Simulation summary

## rhombohedral Nb2WMo2 [#166], -3% biaxial strain in the (0001) plane
r2SCAN results
volume per atom: 16 Å³/atom

## orthorhombic ordered MoGe0.5Si1.5 [#38]
PBEsol results
calculated density: 7.059 g/cm3
mean NN distance: 2.599 angstrom
cell parameter a: 4.553 angstrom
length of lattice vector b: 4.554 angstrom
lattice parameter c: 7.913 angstrom
mean Mo-site bond distance (CN = 10): 2.629 angstrom

## monoclinic ordered Li2Mg0.5Zn0.5Si0.5Ge0.5O4 [#6], at 4.5 GPa
PBEsol results
volume per atom: 10 Å³/atom

## rhombohedral Pb3CdSSe3 [#160], -1% biaxial strain in the (0001) plane
PBEsol results
volume per atom: 26 Å³/atom

## trigonal V4CN3 [#156]
optB88-vdW results
density of states within about 0.2 eV of the Fermi energy: 0.770 states/eV per atom

## monoclinic Ta6Mo [#12], +1% uniaxial strain along [010]
EAM (force field) results
volume per atom: 18 Å³/atom

## monoclinic MnFeCoNi [#10]
MEAM (force field) results
VRH shear modulus G: 64.67 GPa
Young's modulus (Voigt–Reuss–Hill average): 173.5 GPa
ν_VRH: 0.342
aggregate compressional wave velocity V_P: 5.708 km/s
transverse sound velocity v_t of the polycrystalline aggregate: 2.800 km/s
elastic Debye temperature θ_D: 414.8 K
lab value: MnFeCoNi (Fm-3m): shear modulus 77 GPa (polycrystal), Poisson's ratio 0.22 (polycrystal)

## monoclinic Pd2RuPtGe4 [#6]
optB88-vdW results
formation energy from the elements: -0.4 eV atom⁻¹

## rutile tin dioxide, +3% biaxial strain in the (001) plane, other dimensions held
LDA results
remark: doubtful
ΔE vs. the undeformed cell: 24.53 meV per atom

## MnPTe3, sheet
PBEsol results
total magnetic moment per atom: 0.3 Bohr magnetons per atom

## rhombohedral Ga2AlBAs4 [#160]
PET-OMat-S (machine-learned potential) results
volume per atom: 21 Å³/atom

## 2H-tin disulfide
B3LYP results
calculated E_gap: 2.4 eV
lab value: band gap 2.21 eV (CdI2 type, single crystal, 300 K, indirect, allowed transitions, optical absorption)

## tetragonal ordered KTa0.5Nb0.5O3 [#99]
PBEsol results
volume per atom: 13 Å³/atom

## InGa5P3As3 [Pm]
r2SCAN results
calculated E_g^dir: 1.313 eV

## tetragonal Au4MnO4 [#121], +0.75% uniaxial strain along [001]
PBE results
cell parameter a: 8.328 angstrom
lattice parameter c: 4.251 angstrom
calculated density: 10.21 g/cm3
mean NN distance: 1.982 angstrom
minimum distance from O to its nearest neighbors: 1.669 angstrom
longest O bond length in the first coordination shell: 1.669 angstrom

## MoS2, sheet, +1.5% uniaxial strain along a shortest lattice vector
PW91 results
lowest optical phonon frequency at Γ (imaginary shown as negative): 271.7 cm^-1

## Nb7Fe6 [R-3m]
r2SCAN results
remark: doubtful: it includes the strain energy of another functional's geometry
formation energy from the elements: 0.1 eV atom⁻¹

## tetragonal Fe2Co2Pd [#107], +2.25% biaxial strain in the (100) plane, other dimensions held
LDA results
calculated E_gap: 0.0 eV

## cubic BaPb3 [#221]
PBEsol results
calculated density: 9.947 g/cm3
mean NN distance: 3.551 angstrom
cell parameter a: 5.022 angstrom
mean Ba-site bond distance (CN = 12): 3.551 angstrom
lab value: BaPb3 (Mg3In type, R-3m): density 9.62 g/cm³ (single crystal, X-ray density, single-crystal X-ray diffraction)

## wurtzite zinc telluride [#186]
PBEsol results
volume per atom: 28 Å³/atom
lab value: volume 27.59 Å³/atom (diffraction)

## orthorhombic LiYZr2O6 [#38]
PBE results
calculated density: 4.375 g/cm3
mean NN distance: 2.014 angstrom
cell parameter a: 8.218 angstrom
length of lattice vector b: 5.727 angstrom
lattice parameter c: 6.037 angstrom
d_avg (Li site to first-shell neighbours): 1.873 angstrom

## SnSiC2 [P-4m2]
MACE-MPA-0 (machine-learned potential) results
formation energy from the elements: 0.3 eV atom⁻¹

## orthorhombic NbAl [#65]
PBEsol results
remark: doubtful
average v_F: 5.405 10⁵ m/s

## tetragonal Cs2CaV4O12 [#123]
PBE+U results
volume per atom: 19 Å³/atom